ordered FrNaTe0.75Se0.25 (space group #107), uniaxially strained by +3% along [110], zero transverse strain by HISS (remark: without LO-TO splitting) -> ω_max(Γ) 180 1/cm
Ga3In2Bi5 (space group I-4m2) by PBEsol (remark: without LO-TO splitting) -> ω_max(Γ) 180 1/cm
Cs2SrMgI2Br4 (space group I4/mmm), on the lattice of Cs2CaMgI2Br4 by PBEsol (remark: without LO-TO splitting) -> ω_max(Γ) 263 1/cm
fluorine (F) (space group #69), at p = 1 GPa by SevenNet-l3i5+D3(BJ) (machine-learned potential) (remark: doubtful: it relaxed to a cell whose proportions differ from the given one's by over 8%; without LO-TO splitting) -> ω_max(Γ) 740 1/cm
Au7Si (space group #225) by r2SCAN (remark: without LO-TO splitting) -> ω_max(Γ) 152 1/cm
Cs4IrO4 (space group C2/m) by PBEsol (remark: without LO-TO splitting) -> ω_max(Γ) 687 1/cm
YHfAg4 (space group Cmmm) by PBEsol (remark: without LO-TO splitting) -> ω_max(Γ) 184 1/cm
ordered Mg0.125Zn0.875S0.125Se0.875 (space group #156) by PBEsol (remark: without LO-TO splitting) -> ω_max(Γ) 335 1/cm
TiTa2Nb3 (space group P4/mmm), -1.5% uniaxial strain along [110] by PBEsol (remark: without LO-TO splitting) -> ω_max(Γ) 210 1/cm
Hg5ZnS2Te4 (space group #156) by Stillinger-Weber (force field) (remark: without LO-TO splitting) -> ω_max(Γ) 388 1/cm
YRhIn2 (space group Cmcm) by HSE06 (remark: without LO-TO splitting) -> ω_max(Γ) 178 1/cm
LiCu3TiS4 (space group P-43m) by PET-MAD-S 1.6 (machine-learned potential) (remark: without LO-TO splitting) -> ω_max(Γ) 442 1/cm
kotulskite (palladium monotelluride) (space group #194), +1% (0001) biaxial strain, out-of-plane dimension fixed by N12 (remark: without LO-TO splitting) -> ω_max(Γ) 183 1/cm
CaPdO3 (space group #63) by r2SCAN (remark: doubtful: two programs disagree under PBEsol; without LO-TO splitting) -> ω_max(Γ) 634 1/cm
CN (space group #58) by HSE06 (remark: without LO-TO splitting) -> ω_max(Γ) 1401 1/cm [experiment: CN (Pbca): highest zone-centre phonon = 2340 cm⁻¹ (20 K, Raman spectroscopy)]
PO2 (space group #204) by LDA (remark: without LO-TO splitting) -> ω_max(Γ) 1427 1/cm
Ta2P (space group #189) by PBEsol (remark: without LO-TO splitting) -> ω_max(Γ) 467 1/cm
SnGeSi4 (space group #44) by PBEsol (remark: without LO-TO splitting) -> ω_max(Γ) 457 1/cm
SrCaO2 (space group R-3m) by PET-OMat-S+D3(BJ) (machine-learned potential) (remark: without LO-TO splitting) -> ω_max(Γ) 445 1/cm
Ca2CuO3 (space group Immm), -1% biaxial strain in the (100) plane by CHGNet 0.3.0 (machine-learned potential) (remark: without LO-TO splitting) -> ω_max(Γ) 622 1/cm [experiment: unstrained Ca2CuO3 (Immm): highest zone-centre phonon = 670 cm⁻¹ (powder, FTIR transmission)]
In2AsN (space group #123), at p = 2 GPa by PBEsol (remark: without LO-TO splitting) -> ω_max(Γ) 265 1/cm
MgMoN2 (space group #194), +1.6% [11-20] uniaxial strain by r2SCAN (remark: without LO-TO splitting) -> ω_max(Γ) 788 1/cm
SrPd2Al3 (space group #191), keeping the SrCu2Al3 lattice by HSE06 (remark: without LO-TO splitting) -> ω_max(Γ) 398 1/cm
ordered GeS0.2Se0.2Te0.6 (space group #8), +1% (001) biaxial strain by PBEsol (remark: without LO-TO splitting) -> ω_max(Γ) 235 1/cm